Simulation summary

r²SCAN+rVV10 predicts that K2HfCl6 (space group I4/m) has a volume of 26.9 Å³/atom.
r²SCAN predicts that Rb2Ba2Sr2W2O11 (space group C2) has a volume of 16.3 Å³/atom.
r²SCAN gives hexagonal lithium borohydride a volume of 9.1 Å³/atom.
rev-vdW-DF2 predicts that TiBr3 (titanium tribromide) (space group Pm-3m) has a volume of 33.2 Å³/atom. In the lab, TiBr3 (R-3) shows a volume of 28.21 Å³/atom (diffraction).